DFT results

formula	symmetry	case	experimental value	functional	remark	result
Cs-Sr-Bi compound CsSrBi	P4/nmm	pressurized to 1 GPa	-	HSE06	doubtful	harmonic average of the effective mass of holes over crystal directions 0.963 m_e
titanium cobalt iridium silicide (TiCo2IrSi5)	P3m1	(0001) biaxial strain, ε = -1%	-	MS-PBEl	-	D(E) averaged from about 0.2 eV below to about 0.2 eV above EF 0.507 states/eV per atom; strain energy per atom 2.459 meV per atom; average of the two in-plane principal stresses (tension taken as positive) -2.364 GPa
CdHg3MgTe5	R3m	-	-	r2SCAN	-	cell volume per atom 35.1 Å³ per atom
ordered Ta0.5Nb0.5Pd3	P-6m2	(11-20) biaxial strain, ε = -2%	-	PBEsol	-	cell volume per atom 14.6 Å³ per atom
BiSb3S2Se2Te2	Pm	-3.6% uniaxial strain along [100]	-	HSE06+D3	-	cell volume per atom 28.5 Å³ per atom
InGa3Tl4Se8	P3m1	+0.5% biaxial strain in the (0001) plane	-	HSE06+D3(BJ)	-	calculated lowest direct bandgap 0.397 eV
B2 NiMn	Pm-3m	-	-	WC	-	D(E) averaged from about 0.2 eV below to about 0.2 eV above EF 0.807 states/eV per atom; average Fermi velocity 3.202 10⁵ m/s; spin polarization near the Fermi level -62.94 %; maximum atom-resolved spin moment 3.326 μ_B
MnPtRh2	P4/mmm	at 2.5 GPa	-	BEEF-vdW	-	calculated Eg 0.00 eV
Fe-Rh-Au-Ga compound FeRh4AuGa2	P4/mmm	-	-	AM05	-	D(E) averaged from about 0.2 eV below to about 0.2 eV above EF 0.619 states/eV per atom; spin polarization near the Fermi level -28.55 %; maximum atom-resolved spin moment 3.246 μ_B
Pd-Cu compound Pd7Cu	Fm-3m	-	-	EAM (force field)	-	lowest optical-branch frequency at the BZ center (negative for an imaginary mode) 77.64 cm^-1
Ru-Ni-Cu compound RuNi6Cu	P4/mmm	-	-	PBEsol+SOC	-	magnetic moment 0.17 Bohr magnetons per atom
C6H7N3OS	P2_1/c	-	volume 10.88 Å³/atom (293 K, diffraction)	r2SCAN+D3(BJ)	-	cell volume per atom 10.3 Å³ per atom
Sc2Pd2Pb	P4/mbm	+3% biaxial strain in the (110) plane	-	PET-OMAD-S (machine-learned potential)	-	cell volume per atom 19.6 Å³ per atom
Pt3GeS4	Pmm2	-	-	HISS	doubtful: it relaxed to a cell whose proportions differ from the given one's by over 8%	calculated Eg 0.00 eV
Cu2OCl2	Fddd	-	volume 17.32 Å³/atom (293 K, diffraction)	PBEsol	-	cell volume per atom 17.6 Å³ per atom
CaNi2AlIn	I-4m2	-	-	r2SCAN	-	mass density 5.475 g/cm^3; average nearest-neighbor distance 2.567 angstrom; cell parameter a 4.186 angstrom; unit-cell parameter c 10.36 angstrom; average distance from the In site to its 4 nearest neighbors 2.544 angstrom